First-principles data

Crystal  Space group  Case  Functional  Remark  Result  measured
tetragonal CeFe8Ni4  I4/mmm  -  r2SCAN  -  formation energy with respect to competing phases 48 meV/atom; density of states at the Fermi level 0.60 per eV per atom  -
trigonal BaInGeH  P3m1  -  r2SCAN  -  bulk modulus B_0 43 GPa  -
tetragonal Ca2Cr2Si2C  I4/mmm  -  r2SCAN  -  density ρ 3.46 g/cm³; E_coh 4.33 eV atom⁻¹; density of states at the Fermi level 0.41 per eV per atom  -
Ca2BN2(N3)  R-3m  -  r2SCAN  -  theoretical bandgap energy 3.01 eV  -
trigonal Si2O3Br2  P321  -  rev-vdW-DF2  -  ΔE_f -2.08 eV atom⁻¹  -
monoclinic WI2Cl4  Cm  -  HSEsol  -  ΔE_f -0.59 eV atom⁻¹  -
monoclinic UB  C2/m  -  PBE  metallic, and in good metals electrons carry most of the heat  Debye average elastic wave velocity (v_m) 3.45 km s⁻¹; maximum speed of sound in any direction 5.91 km s⁻¹; min. single-crystal sound speed (all directions) 2.69 km s⁻¹; longitudinal acoustic impedance of the polycrystalline aggregate 78.6 MRayl; Cahill–Watson–Pohl κ_L,min at T = 300 K 1.00 W/(m·K)  -
K3CuTe2  R32  -  r2SCAN  -  density ρ 2.97 g/cm³; formation energy with respect to competing phases 119 meV/atom; E_coh 2.68 eV atom⁻¹  -
RbKLuYO4  Pmma  -  r2SCAN  -  ΔE_f -2.98 eV atom⁻¹  -
trigonal Sc2Zr2B5C  P-3m1  -  r2SCAN  -  net magnetization 0.00 μB per atom  -
rhombohedral Rb3Mo2Br9  R3m  -  r2SCAN+U+rVV10  -  density ρ 4.34 g/cm³; formation energy with respect to competing phases 9 meV/atom  -
tetragonal Ta3Os2C3  I4/mmm  no spin  r2SCAN  -  volume 12.0 A^3/atom  -
monoclinic AlTiBO5  P21  -  r2SCAN  -  bulk modulus B_0 211 GPa  -
Pt2Al3  P-3m1  -  r2SCAN  -  ΔE_f -1.08 eV atom⁻¹  formation enthalpy = -475 kJ/mol, or -0.9846 eV/atom (quoted from the de Boer and Pretorius compilations)
trigonal OsTeBr  P-3m1  -  r2SCAN  -  density ρ 8.37 g/cm³; formation energy with respect to competing phases 354 meV/atom; E_coh 3.78 eV atom⁻¹  -
rhombohedral BaSi2S5  R-3c  -  r2SCAN  -  volume 25.3 A^3/atom  -
tetragonal ThAu2Ge2  I4/mmm  -  r2SCAN  -  volume 20.4 A^3/atom  -
hexagonal CrSeI  P63mc  -  r2SCAN+rVV10  the magnetic order is undecided  net magnetization 1.00 μB per atom  -
orthorhombic BaNiSb2  Cccm  -  PBE  -  volume 28.5 A^3/atom  -
tetragonal LiZnMn2S4  I-4  -  r2SCAN  -  ΔE_f -1.03 eV atom⁻¹  -
SrCaAg  Cmcm  -  r2SCAN  -  density ρ 3.56 g/cm³; formation energy with respect to competing phases 17 meV/atom; E_coh 2.45 eV atom⁻¹; density of states at the Fermi level 0.77 per eV per atom  -
orthorhombic SrMn2O4  Ama2  double counting: following, kelvin: 1200  PBEsol+DMFT at 1200 K, paramagnetic  -  paramagnetic DMFT band gap 1.8 eV; maximum persistent local magnetic moment along one axis in the paramagnetic state (DMFT) 3.9 μB; maximum root-mean-square z component of the instantaneous local moment in DMFT 3.98 μB  -
hexagonal Sr8Ni8O23  P63/mmc  -  r2SCAN+U  -  maximum local magnetic moment 1.69 μB; saturation magnetization 0.00 T; energy by which FM order is favored over the best competing order -1 meV per magnetic atom  -
2H-silver nickelate  P63/mmc  -  r2SCAN  -  density ρ 7.29 g/cm³; formation energy with respect to competing phases -62 meV/atom; E_coh 4.11 eV atom⁻¹; density of states at the Fermi level 0.38 per eV per atom  -
rhombohedral CdNi2TeO6  R3  -  r2SCAN+U  -  volume 11.3 A^3/atom  -
hexagonal LaAcCl6  P-6  -  HSE06  -  theoretical bandgap energy 6.02 eV  -
trigonal ScTiSe2  P-3m1  -  r2SCAN  -  density ρ 5.27 g/cm³; E_coh 4.97 eV atom⁻¹; density of states at the Fermi level 0.49 per eV per atom  -
tetragonal MnFe2Ni4Sb4  P-42m  -  r2SCAN  -  ΔE_f -0.14 eV atom⁻¹  -
orthorhombic B3O4Cl  Fdd2  -  PBE  -  ΔE_f -2.13 eV atom⁻¹  -
monoclinic MnVO4  Cm  -  r2SCAN+U  -  net magnetization 0.67 μB per atom  -
Li2B4O7  C2  -  r2SCAN  -  high-frequency dielectric constant ε_∞ (r2SCAN) 2.86  -
cubic cesium hexabromostannate  -  -  HSEsol  -  net magnetization 0.00 μB per atom  -